With HSEsol, we obtain for B₄N₃As [P6̄m2, #187] a calculated band gap of 0.41 eV.
With PBEsol, we obtain for ZnSn₃ [P6₃/mmc, #194] a calculated band gap of 0.00 eV.
With rev-vdW-DF2, we obtain for CdSnS₂ [P6̄m2, #187] (remark: doubtful: the gap is so narrow that the bands may be inverted) a hole mass (harmonic mean over directions) of 1.028 m_e.
With r2SCAN+rVV10, we obtain for CdSn₅S₆ [Pm, #6] a shortest distance from S to its first shell of neighbours of 2.559 Å and a longest distance from S to its first shell of neighbours of 3.248 Å.
With LDA (VWN), we obtain for NbCo [P6̄m2, #187] a calculated band gap of 0.00 eV.
With MACE-MPA-0 (machine-learned potential), we obtain for AgTe3 [Im-3m] a bulk modulus of 47 GPa.
Calculations on Sc₄Te₂Se [R3̄m, #166] ((0001) biaxial strain, ε = -3%) with PET-OMAD-S (machine-learned potential) yield a volume of 22.7 Å³/atom.
Calculations on ilmenite-type ZnSnO₃ [R3̄, #148] ((0001) biaxial strain, ε = +0.5%) with PBE yield an energy relative to the unstrained cell of 0.589 meV/atom and a mean in-plane stress, positive in tension of 1.567 GPa.
With revPBE+SOC, we obtain for a 2D sheet of ordered W₀.₅Mo₀.₅S₂ (+1.5% in-plane uniaxial strain perpendicular to the shortest lattice vector, other dimensions fixed) an ionization energy of 5.65 eV.
With PBE+D3(BJ), we obtain for Mo3ReS8 [P-6m2] (+3% biaxial strain in the (0001) plane) a largest spin moment on one atom of 0.325 μB, an energy relative to the unstrained cell of 18.05 meV/atom and a mean in-plane stress, positive in tension of 5.566 GPa.
With LDA, we obtain for Ta3CrO8 [Immm] (remark: doubtful: it includes the strain energy of another functional's geometry) a formation energy of -3.06 eV/atom.
Calculations on PbAs₂O₆ [P3̄1m, #162] with PBEsol yield a formation energy of -1.38 eV/atom.
Calculations on Sc₂Ta₂Al₃ [P6/mmm, #191] with PET-OMat-S (machine-learned potential) yield a volume of 18.4 Å³/atom.
With LDA, we obtain for Pb₂BiTaO₆ [Pmm2, #25] a calculated band gap of 1.24 eV.
Calculations on ZrMo₃N₄ [P2/m, #10] with PBE yield a density of states within about 0.2 eV of the Fermi level of 0.457 states/eV per atom.
When unstrained TiO2 (rutile, P42/mnm) is measured, the highest zone-centre phonon is 826 cm⁻¹ (Raman). Calculations on TiO₂-II (-0.5% [001] uniaxial strain) with PET-MAD-S 1.6 (machine-learned potential) (remark: without LO-TO splitting) yield a highest zone-center phonon frequency of 799 cm-1.
Calculations on CdZnSSe [P3m1] (-2.25% biaxial strain in the (0001) plane) with PBEsol+D3(BJ)+U yield an energy relative to the unstrained cell of 8.247 meV/atom and a mean in-plane stress, positive in tension of -2.509 GPa.
With MACE-MPA-0 (machine-learned potential), we obtain for CdSnO₃ [C2/m, #12] (-1.2% [010] uniaxial strain) an energy relative to the unstrained cell of 1.029 meV/atom and a uniaxial stress, positive in tension of -1.962 GPa.
With LDA (VWN), we obtain for NbW₃S₈ [P6̄m2, #187] (+2% [0001] uniaxial strain) a density of states within about 0.4 eV of the Fermi level of 0.189 states/eV per atom.
Calculations on Pt₄B₃ [C2/c, #15] (fixed Co₄B₃ cell) with PBEsol yield a mean distance to the nearest neighbour of 1.921 Å and a mean distance from the Pt site to its first shell of neighbours of 2.068 Å.
With PBE, we obtain for Ca₂PbH₆ [P3̄m1, #164] a bulk modulus of 38 GPa.
Calculations on a sheet of SnZrSe2Te2 with BLYP (remark: doubtful) yield a work function of 5.37 eV.
Calculations on ordered K₀.₅Li₀.₅Ge [Imm2, #44] with PET-MAD-S 1.6 (machine-learned potential) (remark: doubtful: it relaxed to a cell whose proportions differ from the given one's by over 8%) yield a volume of 38.8 Å³/atom.
Calculations on Zr₂Ni [I4/mcm, #140] ((001) biaxial strain, ε = +2.4%) with LDA yield a density of states within about 0.2 eV of the Fermi level of 1.058 states/eV per atom, an energy relative to the unstrained cell of 12.51 meV/atom and a mean in-plane stress, positive in tension of 4.667 GPa.
Measurements on Sn (Fd-3m) find a volume of 34.19 Å³/atom (diffraction). With PBE, we obtain for α-Sn [Fd3̄m, #227] a volume of 36.9 Å³/atom.
Calculations on SrFe₃O₄ [R3̄c, #167] with r²SCAN yield a largest spin moment on one atom of 3.620 μB.
With r²SCAN, we obtain for In₂GaPAs₂ [Imm2, #44] ((100) biaxial strain, ε = +1.5%) (remark: without LO-TO splitting) a highest zone-center phonon frequency of 316 cm-1.
Calculations on Co₂Ni₃Cu₂ [R3m, #160] ((0001) biaxial strain, ε = -2%) with PBE yield a lattice constant a of 2.451 Å, a lattice constant c of 43.84 Å, a density of 9.197 g/cm³, a mean distance to the nearest neighbour of 2.451 Å, a shortest distance from Cu to its first shell of neighbours of 2.451 Å and a longest distance from Cu to its first shell of neighbours of 2.585 Å.
Calculations on Hf₃GeO₈ [P4̄3m, #215] ((111) biaxial strain, ε = -1%) with PBE yield an energy relative to the unstrained cell of 2.322 meV/atom and a mean in-plane stress, positive in tension of -3.257 GPa.
With MACE-MPA-0 (machine-learned potential), we obtain for Sc₂InGaO₆ [R3, #146] (-1.2% [112̄0] uniaxial strain) an energy relative to the unstrained cell of 1.045 meV/atom and a uniaxial stress, positive in tension of -2.345 GPa.
Experiment gives unstrained SiZrO4 (body-centred tetragonal, I41/amd) a band gap of 6.5 eV (approximate). Calculations on SiZrO₄ [I4̄m2, #119] (-3.6% equibiaxial strain in (001), other strain components zero) with PBE0@PBE yield a calculated band gap of 5.82 eV.
With PET-MAD-S 1.6 (machine-learned potential), we obtain for ordered PtGe₀.₅Si₀.₅ [Pmn2₁, #31] ((010) biaxial strain, ε = +0.75%) a volume of 15.9 Å³/atom.